DFT results

Task: estimate the r2SCAN+SOC result for Ag2ZnAsS4 (I-42m) (remark: doubtful: it includes the strain energy of another functional's geometry).
Answer: heat of formation -0.26 eV/atom

Task: estimate the r2SCAN result for Rb2AcBiS4 (P2/m) (at 6 GPa).
Answer: average volume per atom 27.6 A^3/atom

Q: What does RS-DDH give for Cd3S2Se (P-4m2)?
A: The calculated lowest direct band-gap energy E_dir is 1.956 eV.

Q: What does HSE06 give for Al3B2As5 (Imm2, orthorhombic) (-1.5% biaxial strain in the (100) plane) (remark: without LO-TO splitting)?
A: The highest phonon wavenumber at q = 0 (without LO–TO splitting) is 648 cm^-1.

Task: estimate the OFR2 result for Al4Sn2TeS (I-4, tetragonal).
Answer: conduction-band effective mass 0.15 m₀

Experiment gives unstrained NiP2 (C2/c) a volume of 14.50 Å³/atom (diffraction).
Task: estimate the vdW-DF-cx result for monoclinic NiP2 (C2/c) (+3% biaxial strain in the (010) plane).
Answer: average volume per atom 15.2 A^3/atom

Task: estimate the HSE06 result for MgAu2Sn (Fm-3m).
Answer: calculated electronic band gap 0.00 eV

Task: estimate the HSE12s result for Hf3TiC2N2 (P4mm).
Answer: density of electronic states g(E) within roughly 0.2 eV on either side of the Fermi level 0.188 states/eV per atom

Task: estimate the r2SCAN result for TiAg5 (P4/mmm) (on the lattice of HfAg5) (remark: without LO-TO splitting).
Answer: highest phonon wavenumber at q = 0 (without LO–TO splitting) 195 cm^-1

Q: What does r2SCAN give for Ti4Se5 (I4/m, tetragonal)?
A: The heat of formation is -1.20 eV/atom.

Q: What does BEEF-vdW give for Zr3S5Te (P3m1, trigonal) (+1.5% uniaxial strain along [11-20])?
A: The density of electronic states g(E) within roughly 0.2 eV on either side of the Fermi level is 0.242 states/eV per atom, the energy difference ΔE with respect to the unstrained lattice is 1.625 meV atom⁻¹ and the uniaxial stress (+ tensile, − compressive) is 1.449 GPa.

Task: estimate the MACE-MPA-0 (machine-learned potential) result for ordered Ga0.8Al0.2Sb (Imm2, orthorhombic).
Answer: G_VRH 25.53 GPa, aggregate Young's modulus Y (VRH) 65.46 GPa, Poisson's ratio (Voigt–Reuss–Hill average) 0.282, empirically estimated Vickers hardness 3.855 GPa, longitudinal wave velocity of the polycrystalline aggregate 4.063 km/s and isotropic aggregate VS 2.239 km/s

Task: estimate the vdW-DF-C09 result for AuSn (Pnma, orthorhombic) (remark: doubtful: it relaxed to a cell whose proportions differ from the given one's by over 8%).
Answer: density of electronic states g(E) within roughly 0.2 eV on either side of the Fermi level 0.416 states/eV per atom

Task: estimate the WC result for TiPS (Immm, orthorhombic) (remark: doubtful: it includes the strain energy of another functional's geometry).
Answer: heat of formation -1.18 eV/atom

Q: What does PET-OMat-S+D3(BJ) (machine-learned potential) give for InGa2AlO6 (R-3, rhombohedral)?
A: The lowest zone-center optical phonon frequency (negative if imaginary) is 109.8 cm^-1, the Tr(κL)/3 at room temperature is 6.559 W m⁻¹ K⁻¹, the 300 K lattice thermal conductivity (LTC) transverse to the c axis is 6.426 W m⁻¹ K⁻¹, the κL,c(300 K) is 6.825 W m⁻¹ K⁻¹ and the isotropic average of the lattice thermal conductivity tensor at room temperature in the absence of isotopic disorder is 6.574 W m⁻¹ K⁻¹.

Q: What does Stillinger-Weber (force field) give for ordered ZnS0.5Se0.5 (I-42d, tetragonal) (+1% biaxial strain in the (110) plane) (remark: without LO-TO splitting)?
A: The highest phonon wavenumber at q = 0 (without LO–TO splitting) is 438 cm^-1.

Task: estimate the BEEF-vdW result for Mg2RhAl2In (C2/m) (remark: doubtful: the cell and its end members may not have kept one structure).
Answer: enthalpy of mixing ΔH_mix from the R-3m end members Mg2RhAl3 and Mg2RhIn3 33.99 meV atom⁻¹

When unstrained InSe (γ, R3m) is measured, the band gap is 1.29 eV.
Q: What does PBEsol+SOC give for rock salt indium monoselenide (+0.75% biaxial strain in the (001) plane)?
A: The calculated electronic band gap is 0.00 eV.

Task: estimate the r2SCAN result for LaTiSiGe2 (I-4m2) (on the lattice of LaTiAlGe2).
Answer: density of electronic states g(E) within roughly 0.2 eV on either side of the Fermi level 0.924 states/eV per atom, isotropically averaged Drude plasma energy 2.902 eV, free-carrier plasma energy in the ab plane 2.694 eV, Drude plasma frequency for light polarized along c 3.280 eV, orientation-averaged ρλ product 15.61 10⁻¹⁶ Ω m² and ab-plane ρ × λ 17.81 10⁻¹⁶ Ω m²

Task: estimate the TASK result for yttrium nickel borocarbide (I4/mmm, tetragonal) (-1.2% biaxial strain in the (100) plane).
Answer: density of electronic states g(E) within roughly 0.2 eV on either side of the Fermi level 0.436 states/eV per atom

Q: What does HSE06+D3(BJ) give for ZrSn2Se6 (R-3)?
A: The average volume per atom is 24.7 A^3/atom.

Task: estimate the r2SCAN+D3(BJ) result for Sr2TeBr2 (R-3m, rhombohedral) (+2.25% uniaxial strain along [0001], other dimensions held).
Answer: lowest zone-center optical phonon frequency (negative if imaginary) 52.91 cm^-1

Task: estimate the HSE06 result for Sc4SnSiO4 (Cmmm).
Answer: heat of formation -2.50 eV/atom

Q: What does PBEsol give for LiAuP2 (C2/m, monoclinic)?
A: The G_VRH is 26.97 GPa, the aggregate Young's modulus Y (VRH) is 67.68 GPa, the Poisson's ratio (Voigt–Reuss–Hill average) is 0.254, the longitudinal wave velocity of the polycrystalline aggregate is 3.692 km/s, the isotropic aggregate VS is 2.119 km/s and the ΘD (elastic) is 265.6 K.